Simulation summary

Ba2SrAg (P4mm) was studied in PET-OMAD-S (machine-learned potential), where its Voigt–Reuss–Hill shear modulus equals 8.87 GPa, its E_Hill equals 21.80 GPa, its elastic modulus C11 equals 31.77 GPa, its elastic modulus C12 equals 4.07 GPa, its elastic modulus C13 equals 6.64 GPa and its elastic modulus C33 equals 22.93 GPa.
MgZnHg4Se4Te2 (Cm) (at 8 GPa) was studied in PET-MAD-S 1.6 (machine-learned potential), where its lowest optical phonon frequency at Γ (imaginary shown as negative) equals 18.62 cm^-1.
HfMoC2 (R3m) was studied in DFT-r2SCAN, where its near-Fermi-level density of states (DOS, window half-width ≈ 0.2 eV) equals 0.056 states/eV per atom.
Mo3Au2 (I4/mmm) was studied in DFT-HSE06, where its V/N equals 16.4 Å³/atom.
MgNbZn2 (Fm-3m) was studied in DFT-PBEsol, where its lowest optical phonon frequency at Γ (imaginary shown as negative) equals 149.7 cm^-1, its electron-phonon interaction constant lambda equals 0.525 and its mean free path of electrons at room temperature equals 2.886 nm.
Within PET-MAD-S 1.6 (machine-learned potential), ordered AlP0.4Sb0.6 (Imm2) is found to have a V/N of 25.5 Å³/atom.
W8NbMo (P-1) (-1.5% biaxial strain in the (001) plane) was studied in AM05 (remark: doubtful), where its near-Fermi-level density of states (DOS, window half-width ≈ 0.2 eV) equals 0.461 states/eV per atom.
RuWN (Imma) was studied in DFT (LDA), where its calculated bandgap equals 0.00 eV.
Within DFT-PBEsol, MgNb2O6 (C2/m) (remark: doubtful) is found to have an electron effective mass of 1.60 m_e.
ordered Zn0.25Hg0.75Te (Amm2) was studied in DFT-PBEsol, where its V/N equals 32.9 Å³/atom.
Within DFT-HSE06, MgSiSb2 (Cm) (remark: doubtful) is found to have a calculated minimum direct energy gap of 0.252 eV.
Within DFT-HSE06, Cd5ZnSSe5 (R3) is found to have a formation energy from the elements of -0.79 eV atom⁻¹.
LiYS2 (I4_1/amd) was studied in PET-OMat-S (machine-learned potential), where its V/N equals 20.6 Å³/atom.
Within SCAN, CrMo (Fd-3m) (on the lattice of VMo) is found to have a largest on-site spin moment of 0.000 Bohr magnetons.
Within LC-ωPBE, Al4SiC4 (P63mc) is found to have a calculated bandgap of 6.75 eV. When it is measured, the band gap is 2.4 eV (hexagonal, single crystal, UV-Vis-NIR transmittance).
Within DFT-HSE06, AgZn2I5 (P1) (at 4.5 GPa) is found to have a calculated minimum direct energy gap of 3.199 eV.